First-principles data

When TiIrP [F-43m] is calculated with r²SCAN, the volume is 16.0 Å³ per atom.
We ran bond-order (force field) on CdZn3Te4 [R3m] and found that its volume is 28.9 Å³ per atom.
When CsLiZnF6 [P312] is calculated with PET-OMat-S (machine-learned potential), the volume is 17.8 Å³ per atom.
When NbOsSb [F-43m] is calculated with r²SCAN, the volume is 19.9 Å³ per atom.
We ran HISS on K2PbSnBi2 [P3m1] and found that its volume is 39.3 Å³ per atom.
When Ag2BiGaSe4 [I-4] is calculated with MACE-MPA-0 (machine-learned potential), the volume is 29.3 Å³ per atom.
When Cu2MgIn2Se5 [Cm] is calculated with PBEsol, the volume is 24.5 Å³ per atom.
When Sr4CdHgAs4 [Cm] (+1% biaxial strain in the (001) plane) is calculated with r²SCAN, the volume is 29.2 Å³ per atom.
In the lab, TaPt2 (Cmcm) shows a volume of 15.90 Å³/atom (diffraction). We ran TM on TaPt2 [Immm] and found that its volume is 15.6 Å³ per atom.
When In2Al3As3Sb2 [Imm2] is calculated with PET-OMat-S (machine-learned potential), the volume is 28.4 Å³ per atom.
When B4P3Sb [Amm2] (uniaxial strain ε = +1.5% along [100]) is calculated with r²SCAN, the volume is 13.3 Å³ per atom.
We ran r²SCAN on CaNiSi2 [P63/mmc] and found that its volume is 17.2 Å³ per atom.
When In3Al3P2Sb4 [P3m1] (at 1.5 GPa) is calculated with PBEsol, the volume is 28.0 Å³ per atom.
We ran CHGNet 0.3.0 (machine-learned potential) on Na2PbSnCl6 [R3] (-3% uniaxial strain along [0001]) and found that its volume is 28.6 Å³ per atom.
When AgCd2InS4 [I-42m] (under biaxial strain of -3% in the (001) plane) is calculated with HSE06, the volume is 24.7 Å³ per atom.
In experiments on LaRu3B2 (P6/mmm), the volume is 13.63 Å³/atom (diffraction). We ran r²SCAN+SOC on LaRu3B2 [P6/mmm] and found that its volume is 13.6 Å³ per atom.
When CsTlK2I4 [P2/m] is calculated with HSE06, the volume is 48.9 Å³ per atom.
When Hf2Al [I4/mcm] is calculated with LDA, the volume is 19.2 Å³ per atom.
We ran r²SCAN on La2Zr2O5Te2 [I4/mmm] (at 9 GPa) and found that its volume is 18.9 Å³ per atom.
We ran HSE06 on Sr2Sn2AsP [Pm] and found that its volume is 28.4 Å³ per atom.
We ran LAK on Ti3Mo3Ge2Si [P-62m] (uniaxial strain ε = -1% along [0001]) and found that its volume is 15.8 Å³ per atom.
When Ba2La2AsP [Imma] is calculated with r²SCAN+rVV10, the volume is 32.0 Å³ per atom.
We ran PET-MAD-S 1.6 (machine-learned potential) on LiAlI4 [I-4] and found that its volume is 40.4 Å³ per atom.
When TaRh [P4/nmm] is calculated with LDA, the volume is 15.4 Å³ per atom.
When Ga3BP4 [R3m] is calculated with r²SCAN, the volume is 18.1 Å³ per atom.
We ran PBEsol on Rb2Na4Ag2SO3 [Pm] and found that its volume is 21.3 Å³ per atom.
We ran AM05 on Cs2Na2ZrS3Se [P1] and found that its volume is 38.7 Å³ per atom.
When CuSnAs [P63mc] is calculated with HSEsol, the volume is 21.8 Å³ per atom.
When NbCrCo [Imma] (under 3 GPa pressure) is calculated with BEEF-vdW, the volume is 13.1 Å³ per atom.
We ran r²SCAN on HgGa4As4Se [R3m] and found that its volume is 23.9 Å³ per atom.
When Pb3Ge5 [Pmm2] is calculated with HSE06, the volume is 29.4 Å³ per atom.
When Sc3S2 [R-3m] is calculated with BEEF-vdW, the volume is 19.7 Å³ per atom.